Computed values

As measured, RuO2 (P42/mnm) has a formation enthalpy of -305.1 kJ/mol, or -1.054 eV/atom (298 K, Kubaschewski thermochemical tables). According to MACE-MPA-0 (machine-learned potential), RuO2 (Pa-3) has a ΔH_f of -1.06 eV/atom. According to N12, a P dopant on an O site (P_O) in cubic ordered Mg0.75Zn0.25O (No. 215) (1 out of 16) has a ΔE_sub of 7.02 eV. According to PET-OMat-S (machine-learned potential), orthorhombic RuCo4Al5 (No. 65) has a ΔH_f of -0.62 eV/atom. According to optB88-vdW, orthorhombic ZrSnS4 (No. 74) has a volume of 24.1 Å³/atom. At the PET-MAD-S 1.6+D3(BJ) (machine-learned potential) level, hexagonal Ba2Ag2AsSb(11-20) (No. 187) (9.4 Å thick film) shows a γ_surf of 0.90 J/m^2. At the revTPSS level, Ca2Ir4InGe3 (P-4m2) (remark: doubtful: it includes the strain energy of another functional's geometry) shows a ΔH_f of -0.52 eV/atom. At the rVV10 level, an atomically thin sheet of trigonal Si2Te3 (No. 162) (3 ML) shows a DOS near E_F (about ±0.2 eV) of 0.361 states/eV per atom. At the DFT-r2SCAN level, a neutral Sr vacancy in Sr2NH (R-3m) (28-atom cell, from the pure elements) shows a formation energy E_f of 4.12 eV. According to DFT-r2SCAN, an atomically thin sheet of monoclinic Mo3Re2S10 (No. 8) (1 monolayer) has a computed bandgap energy of 0.23 eV. In the lab, GdCrO3 (Pnma) shows an optical gap of 3.21 eV (from a Tauc plot for a direct gap, at an unstated temperature, by diffuse reflectance, on a powder). At the DFT-HSE06 level, GdCrO3 (Pnma) (remark: not the ground state) shows a computed bandgap energy of 3.99 eV. At the DFT-PBEsol level, C substituting for S (4-fold site) in AgAlS2 (P3m1) (1 in 18) (remark: doubtful: the moment doesn't fit the electron count, so bands are partly filled on this k-mesh) shows a total spin moment m_s of the cell of 1.704 μ_B and a largest local magnetic moment (spin contribution) of 0.495 μ_B. At the r²SCAN+D3(BJ) level, an atomically thin sheet of rhombohedral TiSn2S6 (No. 148) (2 ML) (remark: doubtful: the cells may differ in a second way, such as a distortion that only some of them made, so their differences needn't come from the stated change) shows an E_vac − E_CBM of 6.24 eV. According to DFT-HSE06, neutral antisite Al on the Cu sublattice (Al_Cu) (next to 3 Al, 1 Co, 3 Cu and 4 Hf) in trigonal Hf2CoCu3Al2 (No. 156) (32-site supercell) has a DOS near E_F (about ±0.4 eV) of 0.313 states/eV per atom. At the DFT-HSE06 level, tetragonal Ba2AgCuO4 (No. 123) shows a computed bandgap energy of 0.00 eV. According to DFT-HSE06, tetragonal Sc5SiSe4(100) (No. 87) (4.3 Å thick film) has a DOS near E_F (about ±0.2 eV) of 0.320 states/eV per atom. According to HSE06+D3(BJ), trigonal AsP (No. 156) has a DOS near E_F (about ±0.4 eV) of 0.087 states/eV per atom.